First-principles data

Crystal; Space group; System; Method; Remark; Result; measured
orthorhombic AgCu2Al; No. 44; -; DFT (PBEsol); -; ΔHf -0.11 eV/atom; -
bcc silver; -; -; AM05; doubtful; N(E) within ~0.2 eV of EF 0.278 states/eV per atom; -
monoclinic Ge2BiSbTe5; No. 8; -; HSE06 hybrid DFT; -; theoretical electronic band gap 0.26 eV; -
trigonal ordered MgS0.5Se0.5; No. 156; -; HSE06@PBE; -; theoretical minimum direct band gap 3.674 eV; -
orthorhombic ordered Ga0.75Al0.25P; No. 25; +1.12% shear deformation between [100] and [010]; GFN1-xTB (tight binding); -; "strain energy per atom 0.225 meV per atom; τ_shear 0.294 GPa"; -
wurtzite GaAs; P63mc; -; PBEsol+D3(BJ); without LO-TO splitting; highest Γ-point phonon frequency 276 cm⁻¹; GaAs (P63mc): highest zone-centre phonon = 267 cm⁻¹ (nanostructure, Raman scattering at room temperature)
monoclinic ordered In0.375Al0.625As; No. 8; -; DFT (PBEsol); -; theoretical electronic band gap 0.86 eV; -
orthorhombic La2Ag3Cu3Al4; No. 38; uniaxial strain ∥ [010]: -1.6%; r2SCAN meta-GGA; -; volume 18.4 A^3/atom; -